Computed values

Task: estimate the DFT (r2SCAN) result for Ir7Pt [Cmmm].
Answer: density of states within about 0.2 eV of the Fermi level 0.966 states/eV per atom

Task: estimate the DFT (LDA) result for Na3H6TaO7 [R3] (+2.4% isotropic strain within the (0001) plane).
Answer: mean electron mass 0.54 electron masses

Task: estimate the PBE+D3(BJ) result for WSeTe [P-6m2] (remark: doubtful).
Answer: mean electronic relative permittivity 15.57 and long-wavelength refractive index (mean over directions) 3.946

Q: What does DFT-PBEsol give for a sheet of BN (+2.25% biaxial strain in its plane)?
A: The lowest optical phonon at the zone centre (negative if imaginary) is 807.6 cm⁻¹.

Q: What does PBE+D3 give for 1T-SnSSe?
A: The hole mass (harmonic mean over directions) is 0.661 m_e.

Q: What does HSE06@PBE give for SiSe2 [P6_222]?
A: The theoretical smallest direct gap is 1.777 eV.

Q: What does DFT-PBE give for Sr2TiRuO6 [I4/m] (uniaxially strained by +3% along [001])?
A: The net moment is 0.2 μB per atom.

Task: estimate the DFT-PBEsol result for PrPt4In [F-43m] (+0.5% biaxial strain in the (001) plane).
Answer: volume 18 Å³ per atom

Q: What does DFT-PBE give for Au4PbGeP4 [Amm2] (+2.25% isotropic strain within the (010) plane)?
A: The lattice constant a is 11.47 Å, the lattice constant b is 3.206 Å, the lattice constant c is 11.72 Å, the density is 9.178 g/cm³, the mean distance to the nearest neighbour is 2.410 Å and the shortest distance from P to its first shell of neighbours is 2.217 Å.

Task: estimate the PET-OMat-S (machine-learned potential) result for Hf4Mo3C3N4 [I4mm].
Answer: lowest optical phonon at the zone centre (negative if imaginary) -130.7 cm⁻¹

Task: estimate the DFT-PBEsol result for MoC2 [P6_222].
Answer: density of states within about 0.2 eV of the Fermi level 0.340 states/eV per atom

Q: What does LAK give for InGa [Aem2] (uniaxially strained by -1.2% along [001])?
A: The theoretical band gap is 0.0 eV.

Q: What does DFT-PBE give for HfZr2SnS8 [C2/m] (-3% isotropic strain within the (001) plane)?
A: The volume is 23 Å³ per atom.

Task: estimate the PBE+D3(BJ) result for In4Se3S [R3m] (-2.4% isotropic strain within the (0001) plane).
Answer: mean electron mass 0.10 electron masses

Task: estimate the GFN1-xTB (tight binding) result for ZrTi3S8 [Cmmm] (remark: doubtful: it relaxed to a cell whose proportions differ from the given one's by over 8%).
Answer: theoretical band gap 0.2 eV

Q: What does DFT (r2SCAN) give for BaCr2F10 [Fmm2]?
A: The largest spin moment on one atom is 1.970 μB.

Task: estimate the DFT (LDA) result for a sheet of GeSb2S4 (remark: doubtful).
Answer: ionization potential 6.2 eV

Task: estimate the MACE-MPA-0 (machine-learned potential) result for In4Ga2As3Sb3 [Amm2].
Answer: volume 25 Å³ per atom

Task: estimate the rVV10 result for TiCrI6 [R3].
Answer: lattice constant a 6.997 Å, lattice constant c 19.75 Å, density 5.125 g/cm³ and mean distance to the nearest neighbour 2.781 Å

Task: estimate the DFT (LDA) result for beta-InI3 (+3% isotropic strain within the (001) plane).
Answer: theoretical smallest direct gap 1.765 eV

Q: What does GFN1-xTB (tight binding) give for 3C-SiC [F-43m] (remark: doubtful: the result may have an error that comes from the set-up or the analysis)?
A: The mean electron mass is 0.43 electron masses.
Measurements on it find an electron mass of 0.31 m_e (zincblende).

Q: What does DFT (LDA) give for Mo3Zr2N5 [R-3m] (keeping the Hf3Zr2N5 lattice)?
A: The mean distance to the nearest neighbour is 2.219 Å and the mean distance from the Mo site to its 6 nearest neighbours is 2.231 Å.

Q: What does DFT-PBE give for TiSiTaC3 [Imm2]?
A: The lattice constant a is 3.264 Å, the lattice constant b is 3.271 Å, the lattice constant c is 14.26 Å, the density is 6.393 g/cm³ and the mean distance to the nearest neighbour is 1.987 Å.

Q: What does DFT-PBE give for Cu3SbSe4 [R3m] (at 1.5 GPa)?
A: The volume is 23 Å³ per atom.
Measurements on Cu3SbSe4 (I-42m) at ambient pressure find a volume of 22.59 Å³/atom (diffraction).